Calculated properties

Zr$_6$Pd$_7$Al$_{16}$ intermetallic (space group Fm$\bar{3}$m, No. 225), (100) surface by DFT-PBEsol → surface energy σ 1.97 J m-2
yttrium silver aluminum oxide Y$_{24}$AgAl$_7$O$_{48}$ (space group Cm, No. 8) by DFT-r2SCAN (remark: the magnetic order is undecided) → net spin moment 0.03 μB per atom
Rb$_2$SiS$_3$ (space group C2/m, No. 12) by DFT-HSE06 → atomic volume 30.8 Å^3/atom [experimental value: volume 29.48 Å³/atom (296 K, diffraction)]
TiSe (space group P63/mmc) by DFT (LDA) → incompressibility 137 GPa
BaSb$_2$Se$_4$ (space group P2$_1$/c, No. 14), Ge replacing Sb by the study of a defect in HSE06 (with r2SCAN's lattice and size correction) → HSE06 defect acceptor level above the VBM 0.66 eV, distance of the deepest charge transition level from the closer band edge, calculated with HSE06 0.66 eV, Ge donor level below the conduction band minimum (HSE06) 1.14 eV
stannite Cu2CdSiTe4 (space group I-42m), (001) surface by r2SCAN+rVV10 → surface energy σ 0.45 J m-2
LiCuIn2Te4 (space group I-4) by r2SCAN+rVV10 → heat of formation -0.53 eV per atom
Y6TeO12 (space group R-3) by DFT-HSE06 → calculated smallest direct band-gap energy E$_g$,dir 4.92 eV
ZrAl31Bi16Sb16 (space group C2) by r2SCAN+rVV10 → theoretical density 5.26 g/cm3, energy above the lowest-energy combination of other phases 67 meV atom⁻¹, atomization energy per atom 3.33 eV per atom
AgAlTeS (space group Cc, No. 9) by DFT-HSE06 → calculated smallest direct band-gap energy E$_g$,dir 2.41 eV, calculated E$_g$ (with SOC) 2.34 eV, theoretical density 4.75 g/cm3, energy above the lowest-energy combination of other phases 41 meV atom⁻¹
lithium tantalum oxide LiTa$_6$O$_{15}$ (space group Pmc2$_1$, No. 26) by DFT-HSE06 → atomic volume 13.2 Å^3/atom
Ag$_2$BeSiS$_4$ (space group I$\bar{4}$, No. 82) by HSE06+D3 → net spin moment 0.00 μB per atom